Simulation summary

compound & space group & method & result & measured \\
\hline
CuAlO$_{2}$ & I$\bar{4}$m2, no. 119 & DD-r2SCANH with spin-orbit coupling & offset of the lowest direct gap above the band gap computed with DD-r²SCANH 1.39 eV & - \\
Cu$_{2}$SiTe$_{3}$ & Imm2, no. 44 & HSE06 with spin-orbit coupling & HSE06 band gap reduction due to spin-orbit coupling 0.00 eV & - \\
Ba$_{2}$NBr & R$\bar{3}$m, no. 166 & HSE & formation energy per atom -1.3 eV/atom & - \\
ZrNi$_{2}$Be$_{3}$ & P6/mmm, no. 191 & r²SCAN & magnetic moment 0.0 μB per atom & - \\
Au2IBr & P42cm & r2SCAN+rVV10 & magnetic moment 0.0 μB per atom & - \\
roquesite (CuInS$_{2}$) & - & r2SCAN+rVV10 & volume 21 Å³/atom & volume = 21.04 Å³/atom (diffraction) \\
Ce$_{2}$GdTh$_{6}$ & I4mm, no. 107 & r²SCAN & density ρ 10.61 g/cm^3; E$_{hull}$ (compound itself excluded from the hull) 33 meV per atom; cohesive energy per atom 5.26 eV/atom; DOS at the Fermi level 1.39 per eV per atom & - \\
BaFe$_{2}$S$_{4}$ & I422, no. 97 & r²SCAN & density ρ 3.61 g/cm^3; cohesive energy per atom 4.49 eV/atom & - \\